Q: What does DFT (PBEsol) give for SrBiNO2 (I4/mcm) (at 5 GPa)?
A: The cell volume per atom is 14.2 Å³/atom.

Task: estimate the PET-OMat-S (machine-learned potential) result for Ge1 Ni3 Pd1 Si1 (Pmma).
Answer: cell volume per atom 12.6 Å³/atom

Task: estimate the DFT (PBEsol) result for ordered Hf0.5Ti0.5VN2 (P2/m).
Answer: cell volume per atom 9.4 Å³/atom

Q: What does DFT (PBE) give for FeCoPtNi (Pmmm) (at 3 GPa)?
A: The cell volume per atom is 12.3 Å³/atom.

Q: What does PW91 give for Br1 Cl2 Na3 (P-6m2) (+3% biaxial strain in the (0001) plane)?
A: The cell volume per atom is 25.7 Å³/atom.

Task: estimate the PET-OMAD-S (machine-learned potential) result for Y3TlZnP4 (P-43m) (at 1 GPa).
Answer: cell volume per atom 28.3 Å³/atom

Q: What does PET-MAD-S 1.6 (machine-learned potential) give for Ag1 Cd1 In1 Sb2 (Cmc21) (+2% biaxial strain in the (001) plane) (remark: doubtful: it relaxed to a cell whose proportions differ from the given one's by over 8%)?
A: The cell volume per atom is 27.5 Å³/atom.

Task: estimate the DFT-LDA result for HfRuV2S8 (P2/m).
Answer: cell volume per atom 16.5 Å³/atom

Q: What does DFT (PBE) give for Br6 Ce1 Cs3 (Fm-3m) (at 1.5 GPa)?
A: The cell volume per atom is 46.5 Å³/atom.

Task: estimate the DFT (r2SCAN) result for ordered Cd0.6Zn0.4S0.6Se0.4 (Cm).
Answer: cell volume per atom 24.1 Å³/atom

Q: What does DFT (PBEsol) give for Al3 La1 O12 Sr3 Ta1 (Amm2) (-0.8% uniaxial strain along [100])?
A: The cell volume per atom is 11.4 Å³/atom.

Q: What does SCAN give for In1 Ni2 Sb1 (Fm-3m) (at 8 GPa)?
A: The cell volume per atom is 14.8 Å³/atom.

Q: What does RPBE give for In2GaN3 (Cc)?
A: The cell volume per atom is 15.1 Å³/atom.

Q: What does GFN1-xTB (tight binding) give for CuPt-ordered GaP0.5As0.5 (R3m)?
A: The cell volume per atom is 23.2 Å³/atom.

Q: What does GFN1-xTB (tight binding) give for Ga2 In1 N3 (R3) (+1.6% uniaxial strain along [0001])?
A: The cell volume per atom is 14.3 Å³/atom.

Task: estimate the DFT (PBE) result for body-centered tetragonal In.
Answer: cell volume per atom 27.7 Å³/atom
In experiments on it, the volume is 25.49 Å³/atom (diffraction).

Q: What does SevenNet-l3i5 (machine-learned potential) give for Cd1 Cu2 O3 (P3m1)?
A: The cell volume per atom is 13.4 Å³/atom.

Task: estimate the DFT (PBE) result for PdSn4 (Ccce) (-0.75% biaxial strain in the (100) plane).
Answer: cell volume per atom 24.7 Å³/atom
When unstrained PdSn4 (Ccce) is measured, the volume is 23.55 Å³/atom (diffraction).

Task: estimate the optB88-vdW result for Pt1 S2 (P-3m1) (+3% uniaxial strain along [1-100]).
Answer: cell volume per atom 18.9 Å³/atom
Measurements on unstrained Pt1 S2 (P-3m1) find a volume of 18.26 Å³/atom (diffraction).

Task: estimate the bond-order (force field) result for ordered CdSe0.5Te0.5 (P3m1) (-0.8% biaxial strain in the (0001) plane).
Answer: cell volume per atom 30.4 Å³/atom

Q: What does rigid-ion Morse (force field) give for alpha-Al2O3 (at 6 GPa)?
A: The cell volume per atom is 8.2 Å³/atom.
Experimentally, Al2O3 (R-3c) at ambient pressure has a volume of 8.50 Å³/atom (diffraction).

Q: What does PET-OMat-S (machine-learned potential) give for NbAs (I41md) (-2% biaxial strain in the (110) plane)?
A: The cell volume per atom is 17.3 Å³/atom.
Experimentally, unstrained NbAs (I41md) has a volume of 17.39 Å³/atom (diffraction).

Q: What does DFT (PBE) give for Nb4AsP3 (Cm) (+1.6% biaxial strain in the (100) plane)?
A: The cell volume per atom is 16.7 Å³/atom.

Q: What does SevenNet-0 (machine-learned potential) give for F4 Hg1 Rb2 (I4/mmm) (at 2 GPa)?
A: The cell volume per atom is 20.6 Å³/atom.